Computed values

r²SCAN gives Ca2Ir [Cmce] a volume per atom of 26.8 A^3/atom.

r²SCAN gives Sn2IrTi2Li [I-42d] a bulk modulus of 98 GPa.

GGA-PBE gives Sn2Pt4ScTm [P4/mmm] a density of 13.61 g/cc and an electronic DOS g(EF) of 0.49 per eV per atom.

r²SCAN gives Tl5Te3 [I4/mcm] a bulk modulus of 28 GPa.

HSE predicts that In2Ni7Si8O26 [P1] has a magnetization M of 0.14 Bohr magnetons per atom.

r²SCAN predicts that NiAlSi [P4/nmm] has a volume per atom of 13.8 A^3/atom.

GGA-PBE predicts that CrNiF6 [R-3] has a volume per atom of 12.2 A^3/atom.

r²SCAN gives orthorhombic SnPd (spin-restricted) a bulk modulus of 108 GPa.

r²SCAN predicts that Al3YLu2 [P-3m1] has a density of 6.53 g/cc, an energy relative to competing phases of 37 meV per atom, a cohesive energy of 4.34 eV per atom and an electronic DOS g(EF) of 0.34 per eV per atom.

r²SCAN gives Ni3W3SiP2 [P-62m] a volume per atom of 12.3 A^3/atom.

r²SCAN+U predicts that MnP4O11 [P-1] (remark: the magnetic order is undecided) has a magnetization M of 0.00 Bohr magnetons per atom.

r²SCAN gives Au2K4O [I4/mmm] a ΔHf of -0.66 eV per atom.

r²SCAN predicts that BiPd6Pm [P4/mmm] (remark: 4f moments left out) has a magnetization M of 0.00 Bohr magnetons per atom.

r²SCAN gives TlHgSr4LiF [P4/nmm] (spin-restricted) a ΔHf of -1.07 eV per atom.

RPBE against the same mixture gives MgCN2 [R-3m] (compare: mixture) an E_RPBE(compound) − E_RPBE(competing-phase mixture) of -222 meV per atom.

r²SCAN+rVV10, from the Fermi surface predicts that Au4Tl3Te3 [P-1] has a ⟨ωp⟩ of 2.90 eV.

Experiment gives TmBO3 (P63/mcm) a volume of 10.88 Å³/atom (diffraction). r²SCAN predicts that TmBO3 [Ama2] has a volume per atom of 11.3 A^3/atom.

r²SCAN predicts that SnAg2BaSe4 [I222] has an electronic dielectric permittivity εel (r2SCAN meta-GGA) of 6.91.

r²SCAN gives CuIr3SiS7 [P63] a volume per atom of 16.6 A^3/atom.

r²SCAN+rVV10 predicts that S4B2Br8 [P-1] has a ΔHf of -0.30 eV per atom.

r²SCAN predicts that Sn2MgF6 [P21/c] has a volume per atom of 19.1 A^3/atom.

r²SCAN+rVV10 predicts that BeSbF5 [Pnma] has a volume per atom of 14.3 A^3/atom.

r²SCAN gives PtKCsP2 [Cmcm] a static dielectric constant of 12.1.

r²SCAN+rVV10 gives PdCs2H4 [P42/mnm] a volume per atom of 23.6 A^3/atom.